DFT results

| crystal | symmetry | functional | B_0 [GPa] | observed |
|---|---|---|---|---|
| Ga3InO6 | Cm, monoclinic | r²SCAN+rVV10 | 65 | - |
| G-phase Al16Ni7Ti6 | - | DFT-r2SCAN | 144 | - |
| InVO4 | Cmcm | r²SCAN+rVV10 | 88 | bulk modulus = 69 GPa (CrVO4-type) |
| AlFeGe | Fddd, orthorhombic | DFT-r2SCAN | 110 | - |
| BiCoTi | F-43m, cubic | DFT-PBEsol | 138 | - |
| AlV2O4 | Fd-3m | DFT-r2SCAN | 217 | - |
| TiV3O9 | P21 | r²SCAN+U | 79 | - |
| Ir3Cr | Pm-3m, cubic | DFT-r2SCAN | 315 | - |
| Cu2Mg2Ba | C2/m, monoclinic | DFT-r2SCAN | 34 | - |
| ZnMgSi | P63/mmc, hexagonal | DFT-r2SCAN | 67 | - |
| Sn2PdNi | P-3m1, trigonal | DFT-r2SCAN | 122 | - |
| BPS4 | I222, orthorhombic | r²SCAN+rVV10 | 20 | - |
| Ti2NiO5 | Cmcm, orthorhombic | DFT-r2SCAN | 187 | - |
| CuAl2-type FeGe2 | - | DFT-r2SCAN | 117 | - |
| sulvanite NbCu3S4 | - | DFT-r2SCAN | 43 | - |
| Ni2BaF6 | P-31m, trigonal | r²SCAN+U | 72 | - |
| AlTh2Si2 | P4/mbm, tetragonal | DFT-r2SCAN | 94 | - |
| Bi6O8S | R-3, rhombohedral | DFT-r2SCAN | 18 | - |
| Ti3PdO | I4/mcm | DFT-r2SCAN | 174 | - |
| AuTa | P4/mmm, tetragonal | DFT-r2SCAN | 213 | - |
| OsWB4 | P-6m2, hexagonal | DFT-r2SCAN | 335 | - |
| β-ZnP2 | P21/c, monoclinic | DFT-r2SCAN | 76 | bulk modulus = 64.5 GPa (single crystal, ultrasonic velocities) |
| PtBaI6 | R-3, rhombohedral | DFT-r2SCAN | 18 | - |
| hexagonal MnTe | - | DFT-r2SCAN | 54 | bulk modulus = 54 GPa |
| Sn3AgTe4 | P2/c, monoclinic | r²SCAN+rVV10 | 52 | - |
| ZnAg2SiTe4 | I-42m, tetragonal | DFT-r2SCAN | 47 | - |
| GaCdSbTe | R3m, rhombohedral | DFT-r2SCAN | 45 | - |
| paraelectric TaLiO3 | - | r²SCAN+U | 165 | TaLiO3 (trigonal, R3c): bulk modulus = 126.36 GPa (298 K, adiabatic, Hill average of single-crystal elastic constants) |
| SnAlAgTe4 | I-4, tetragonal | r²SCAN+rVV10 | 30 | - |
| KTe3O6F | R-3, rhombohedral | DFT-r2SCAN | 34 | - |
| CuPtY | Pnma, orthorhombic | DFT-r2SCAN | 122 | - |
| CsSb5Te8 | C2/m, monoclinic | r²SCAN+rVV10 | 27 | - |